Simulation summary

Cu2ZnSnSe4 [I-42m], +2% biaxial strain in the (110) plane, other dimensions held by DFT-PBEsol => calculated band-gap energy 0.00 eV [experiment: unstrained Cu2ZnSnSe4 (kesterite, I-4): band gap 0.96 eV (direct, at zone centre, optical absorption)]
rhombohedral FeBiO3 [R3c, rhombohedral], +2% biaxial strain in the (10-10) plane, other dimensions held by DFT (r2SCAN) => softest optical mode frequency at q = 0 (negative if unstable) 67.15 cm^-1
PbCaSO6 [P312, trigonal] by hybrid DFT (HSE06) => softest optical mode frequency at q = 0 (negative if unstable) 79.71 cm^-1
SnGe3 [R3m], +1% biaxial strain in the (0001) plane, other dimensions held by DFT (r2SCAN) => density of electronic states g(E) within roughly 0.2 eV on either side of the Fermi level 0.045 states/eV per atom, E_strain 2.372 meV per atom, mean in-plane normal stress in the tension-positive convention 1.441 GPa
PtMnTaTi [F-43m, cubic] by AM05 => density of electronic states g(E) within roughly 0.2 eV on either side of the Fermi level 1.192 states/eV per atom, mean Fermi speed 3.123 10⁵ m/s
Ta5HfN6 [P-6m2, hexagonal] by r2SCAN+SOC => density of electronic states g(E) within roughly 0.4 eV on either side of the Fermi level 0.192 states/eV per atom
PdAu [I41/amd, tetragonal] by DFT (r2SCAN) (remark: doubtful: the average over energy may be far from the value at the Fermi level itself, and can even change the other way) => density of electronic states g(E) within roughly 0.2 eV on either side of the Fermi level 0.532 states/eV per atom
delafossite InAgO2 [R-3m, rhombohedral] by DFT (LDA) => V/N 14.3 Å³ per atom [experiment: volume 14.63 Å³/atom (diffraction)]
rocksalt PbSe, -1.2% biaxial strain in the (110) plane by hybrid DFT (HSE06) => calculated band-gap energy 0.62 eV [experiment: unstrained PbSe (rocksalt, Fm-3m): band gap 0.26 eV (direct)]
InTi3B [Pm-3m, cubic] by mBEEF => V/N 16.0 Å³ per atom
BaRhCoP2 [I-4m2] by DFT-PBEsol (remark: without LO-TO splitting) => top zone-centre optical mode 385 cm^-1
Sn5Ge4Si [I-4] by DFT-PBEsol => formation enthalpy 0.05 eV atom⁻¹
monoclinic Ga2Se3, +0.8% biaxial strain in the (001) plane by DFT (LDA) => V/N 24.2 Å³ per atom [experiment: unstrained Ga2Se3 (Cc): volume 24.56 Å³/atom (diffraction)]
RhMn2B2 [Cmmm, orthorhombic], +1.5% shear strain between [010] and [001] by vdW-DF-cx => total magnetic moment per atom 1.11 μ_B/atom
Z-phase TaCrN [P4/nmm] by r2SCAN-L => density of electronic states g(E) within roughly 0.2 eV on either side of the Fermi level 0.372 states/eV per atom
NbO2 [Pa-3, cubic] by DFT (r2SCAN) => softest optical mode frequency at q = 0 (negative if unstable) -152.5 cm^-1
Sn2MgS2Se [Immm, orthorhombic] by SevenNet-l3i5 (machine-learned potential) => V/N 23.5 Å³ per atom
Sr2V2O7 [C2/m] by DFT (r2SCAN) => unit-cell parameter a 7.605 angstrom, length of lattice vector b 9.711 angstrom, lattice constant c 4.994 angstrom, ρ 3.573 g/cm3, mean NN distance 1.843 angstrom, cell angle beta (conventional cell) 101.3 deg
AgTi2 [I4/mmm, tetragonal], +2% uniaxial strain along [100] by DFT (r2SCAN) => lattice constant c 11.63 angstrom, ρ 6.553 g/cm3, mean NN distance 2.829 angstrom, distance from titanium to the closest atom in its first coordination shell 2.794 angstrom, distance from Ti to its farthest first-shell neighbor 3.001 angstrom, mean lateral strain ε_lat -0.639 % [experiment: unstrained AgTi2 (MoSi2 type (C11b), I4/mmm): c = 11.85 Å]
YHCl2 [P63/mmc, hexagonal] by optB88-vdW => direction-averaged hole mass mh (harmonic mean) 1.436 m_0, polycrystalline shear modulus in the Voigt-Reuss-Hill approximation 20.06 GPa, isotropic Young's modulus in the Voigt–Reuss–Hill (VRH) scheme 50.00 GPa, c11 112.7 GPa, c12 28.47 GPa
NbO2F [Imma, orthorhombic] by HSE06+BSE => Eb (lowest direct exciton) 0.445 eV, excitation energy of the lowest-lying bright excitonic state 3.022 eV, refractive index n at 589 nm with electron-hole interaction 2.359
PtIr2Ti3 [P4/mmm, tetragonal], +2.4% biaxial strain in the (001) plane by hybrid DFT (HSE06) => density of electronic states g(E) within roughly 0.2 eV on either side of the Fermi level 0.795 states/eV per atom, E_strain 18.38 meV per atom, mean in-plane normal stress in the tension-positive convention 7.722 GPa
Rh2Ir [P-3m1, trigonal] by DFT (r2SCAN) => unit-cell parameter a 2.696 angstrom, lattice constant c 6.612 angstrom, ρ 15.87 g/cm3, mean NN distance 2.694 angstrom
Al3Ga2N3P2 [R3m, rhombohedral] by SevenNet-0 (machine-learned potential) => softest optical mode frequency at q = 0 (negative if unstable) 48.18 cm^-1
IrGe [P213, cubic] by HISS => softest optical mode frequency at q = 0 (negative if unstable) 102.3 cm^-1
Al9CuRh2 [P-3m1, trigonal] by PET-OMat-S (machine-learned potential) => V/N 14.7 Å³ per atom
B19 PtV by vdW-DF3-opt2 => density of electronic states g(E) within roughly 0.2 eV on either side of the Fermi level 0.964 states/eV per atom, mean Fermi speed 3.345 10⁵ m/s
MgAs4O8 [P-1, triclinic] by MACE-MPA-0 (machine-learned potential) => softest optical mode frequency at q = 0 (negative if unstable) -93.79 cm^-1
NiTi2 [I4/mmm, tetragonal], +1.2% biaxial strain in the (001) plane by hybrid DFT (HSE06) => calculated band-gap energy 0.00 eV
Ta2AlLaO8 [Imm2, orthorhombic] by MACE-MPA-0 (machine-learned potential) => formation enthalpy -3.12 eV atom⁻¹
MgZnO2 [P-6m2], +3% biaxial strain in the (10-10) plane, other dimensions held by DD-RSH-CAM => calculated minimum direct band gap 4.958 eV [experiment: MgZnO2 (alloy, P63mc): band gap 4.5 eV (film)]
CuSi2P3 [Imm2, orthorhombic] by DFT (r2SCAN) => softest optical mode frequency at q = 0 (negative if unstable) 97.91 cm^-1, isotropic average of the lattice thermal conductivity tensor at 300 K 29.34 W/mK, Tr(κL)/3 at 300 K with zero isotopic mass variance 29.82 W/mK